Calculated properties

When Ag2As2Ba (I4/mmm) is calculated with GGA-PBEsol, the N(E) within ~0.2 eV of EF is 0.413 states/eV per atom.
When Zr2InSe3 (P-3m1) is calculated with DFT-LDA (remark: doubtful: it relaxed to a cell whose proportions differ from the given one's by over 8%), the N(E) within ~0.2 eV of EF is 0.428 states/eV per atom.
When MoNb2W2 (I4/mmm) (+1.5% biaxial strain in the (001) plane) is calculated with DFT-LDA, the average volume per atom is 16.3 Å^3/atom.
We ran GGA-PBE on a 2D form of SSeZr (on the lattice of SnSeS) and found that its theoretical band-gap energy is 0.92 eV.
When cubic FeLaO3 (at 2 GPa) is calculated with GGA-PBEsol, the average volume per atom is 11.0 Å^3/atom. Measurements on FeLaO3 (Pnma) at ambient pressure find a volume of 12.11 Å³/atom (diffraction).
We ran GGA-PBEsol on MnO6SnTi2 (R3) (-1% biaxial strain in the (0001) plane) and found that its magnetic moment is 0.50 μ_B/atom.
When ZrVS4 (P-3m1) is calculated with r²SCAN, the magnetic moment is 0.17 μ_B/atom.
We ran HSE06@PBE on Cl2NaTl (R-3m) (on the lattice of KNaCl2) and found that its theoretical band-gap energy is 4.05 eV.
We ran GGA-PBEsol on ordered PtGe0.125Si0.875 (Pm) (-0.75% biaxial strain in the (010) plane) and found that its N(E) within ~0.4 eV of EF is 0.243 states/eV per atom, its strain energy is 1.321 meV atom⁻¹ and its mean in-plane stress σ∥ (positive = tensile) is -1.605 GPa.
When Ge2W (I4/mmm) (at 4.5 GPa) is calculated with PET-MAD-S 1.6 (machine-learned potential), the average volume per atom is 14.7 Å^3/atom.
We ran r²SCAN on ordered Hf0.5Zr0.5Se2 (P2_1/m) (-2% uniaxial strain along [100]) and found that its unit cell dimension a is 7.200 Å, its lattice constant b is 3.977 Å, its c-axis length is 10.05 Å, its mass per unit volume is 6.995 g/cm^3, its average distance from each atom to its closest neighbor is 2.681 Å and its minimum first-shell coordination distance d_min of Se is 2.641 Å.
When Cs2I6InNa (P4/mmm) (at 1 GPa) is calculated with PET-MAD-S 1.6 (machine-learned potential), the average volume per atom is 41.9 Å^3/atom.
When C3Mo2SiTi2 (P6_3/mmc) (-2.4% biaxial strain in the (0001) plane) is calculated with GGA-PBE, the average volume per atom is 11.3 Å^3/atom.
When karrooite (MgO5Ti2) (Cmcm) is calculated with SevenNet-0+D3(BJ) (machine-learned potential), the heat of formation is -3.07 eV per atom. When MgO5Ti2 (Cmcm) is measured, the formation enthalpy is -2509 kJ/mol (298 K, NIST-JANAF thermochemical tables).
We ran vdW-DF-C09 on BrF6K (R-3) (remark: without LO-TO splitting) and found that its highest-frequency Γ mode without LO–TO splitting is 531 cm^-1. Experimentally, it has a highest zone-centre phonon of 566 cm⁻¹ (powder, Raman spectroscopy at room temperature).
When C5GeSi5Sn (Pm) is calculated with r²SCAN, the N(E) within ~0.4 eV of EF is 0.099 states/eV per atom.
When AuCu7O4 (C2/m) is calculated with PBE+D4 (remark: doubtful: the gap is so narrow that the bands may be inverted), the hole effective mass mh* harmonically averaged over directions is 0.530 mₑ.
We ran GGA-PBEsol on Zn3Sb2 (Pn-3m) (at 4.5 GPa) and found that its average volume per atom is 22.7 Å^3/atom.
We ran PET-OMAD-S (machine-learned potential) on CdGaOs2Zn4 (R-3m) and found that its average volume per atom is 14.3 Å^3/atom.
We ran GGA-PBEsol on MoN2Zr (P-3m1) (-1.5% biaxial strain in the (0001) plane) and found that its N(E) within ~0.2 eV of EF is 0.290 states/eV per atom.
We ran mBJ on SiC3 (R3m) and found that its theoretical band-gap energy is 2.34 eV.
When HgPb2STe2 (P3m1) is calculated with PET-MAD-S 1.6 (machine-learned potential), the average volume per atom is 39.4 Å^3/atom.
When SeSnTe (P6_3mc) (at 1.5 GPa) is calculated with DFT-LDA, the N(E) within ~0.2 eV of EF is 0.565 states/eV per atom.
When Hg2Na (P6/mmm) is calculated with GGA-PBEsol, the average volume per atom is 23.3 Å^3/atom. Experimentally, Hg2Na (P6/mmm) has a volume of 23.58 Å³/atom (diffraction).
We ran CHGNet 0.3.0 (machine-learned potential) on O3S3W2 (Cmmm) (remark: without LO-TO splitting) and found that its highest-frequency Γ mode without LO–TO splitting is 566 cm^-1.
When GaN (P6_3/mmc) (at 10 GPa) is calculated with GFN1-xTB (tight binding), the average volume per atom is 11.6 Å^3/atom. Experiment gives GaN (P63mc) at ambient pressure a volume of 11.52 Å³/atom (diffraction).
We ran rVV10 on Mn2AsBr (P3m1) (at 4 GPa) and found that its N(EF) is 0.656 states/eV per atom, its average vF is 1.830 10⁵ m/s and its largest on-site spin moment is 3.059 μ_B.
When ordered W0.5Mo0.5Se1.25Te0.75 (P3m1) (-2% uniaxial strain along [11-20]) is calculated with rev-vdW-DF2, the average transverse strain is 0.376 %.
We ran WC on BiCaMg2P (P3m1) (+1.2% biaxial strain in the (11-20) plane) and found that its hole effective mass mh* harmonically averaged over directions is 0.192 mₑ.
We ran rev-vdW-DF2 on N3NbTi2 (C2/m) (C2/m order with 44% unlike pairs) (remark: doubtful: it includes the strain energy of another functional's geometry) and found that its E − E(C2/m order, 50% unlike pairs) is -7.155 meV atom⁻¹.
We ran rigid-ion Morse (force field) on anatase O2Ti (I4_1/amd) and found that its average volume per atom is 11.4 Å^3/atom. Experiment gives it a volume of 12.01 Å³/atom (diffraction).
When BiNaO2 (C2/c) is calculated with AM05, the average volume per atom is 15.3 Å^3/atom. Measurements on BiNaO2 (C2/c) find a volume of 15.60 Å³/atom (diffraction).